First-principles data

rocksalt RbF(001) slab [Fm-3m], film thickness 11.5 Å
functional: DFT (r2SCAN)
electron affinity: 0.36 eV

PtSeTe(10-10) slab [P-3m1], film thickness 10.2 Å
functional: DFT (PBEsol)
mean distance to the nearest neighbour: 2.562 Å
distance between the film's outermost nuclei: 8.899 Å
shortest distance between two atoms: 2.493 Å

SnGe10Si [Pm], neutral Ge vacancy (site 10 of 10), 24-atom cell
functional: GFN1-xTB (tight binding)
density of states within about 0.4 eV of the Fermi level: 0.305 states/eV per atom

zinc-blende SnC [F-43m], (110) surface, 10.8 Å film, hydrogen-capped
functional: MS2
electron affinity: 2.97 eV

Gd2O2Se [P-3m1]
functional: DFT (PBEsol)
lattice constant a: 3.852 Å
lattice constant c: 6.814 Å
measured: a = 3.873, c = 6.854 Å (hexagonal La2O3 type)

W4SeS7 [Cm], neutral S vacancy (site 3 of 7), 24-atom host supercell, chemical potentials taken from the elemental phases
functional: r2SCAN+D3(BJ)
defect formation energy: 3.60 eV

BN [Fmm2], sheet, 2L
functional: HSE06@PBE
theoretical band gap: 5.40 eV
measured: BN (hexagonal, trilayer, P63/mmc): band gap 6.2 eV (few layers, doped, 3 layers, 4.7 K, scanning tunnelling spectroscopy)

GeSb2SeTe3, neutral Te vacancy (next to 3 Ge and 3 Sb) in a sheet, 28-atom cell
functional: DFT (PBE)
height between the outermost atoms: 11.17 Å
mean outward shift of the defect site's first shell of neighbours: -0.032 Å
largest shift of a host atom: 0.298 Å

MoCo2 [I41/amd], W substituting for Mo, under -1.2% of biaxial strain in the (001) plane, 1 in 8
functional: MACE-MPA-0 (machine-learned potential)
substitution energy: -0.06 eV

GaNbC2(10-10) slab [P63mc], film thickness 8.9 Å
functional: DFT (PBE)
electron affinity: 3.36 eV

PtAu3Ag [P1]
functional: PET-OMat-S (machine-learned potential)
shear modulus (Hill average): 25.36 GPa
Young's modulus (Hill average): 71.80 GPa
highest zone-centre vibration of the computed cell: 159.7 cm⁻¹
energy of mixing from Au4Ag and Pt4Ag in the C2/m structure: 5.914 meV/atom

Ga2SeTe, sheet
functional: PW91
remark: doubtful
electron affinity: 3.90 eV

Sn3Ge5 [P-43m]
functional: SevenNet-l3i5 (machine-learned potential)
energy of formation: 0.01 eV per atom

WSSe [P-6m2], Mo-on-W substitution (next to 6 S), substituted fraction x = 1/8
functional: HSE06@PBE
theoretical widest gap near the Fermi level: 1.237 eV
theoretical gap between filled and empty levels: 1.237 eV
measured: WSSe (P3m1): optical gap 1.9 eV (film, 1 layer, 0 K, photoluminescence)

Ti, (10-10) film, t ≈ 14 Å, outermost Ti atoms replaced with Ta
functional: DFT (PBEsol)
net moment: 0.01 μB per atom

beta-Si3N4(0001) slab, film thickness 5.9 Å
functional: PBE+D3
theoretical smallest direct gap: 2.238 eV
measured: bulk Si3N4 (cubic spinel, Fd-3m): band gap 4.8 eV (powder, soft X-ray absorption and emission spectroscopy)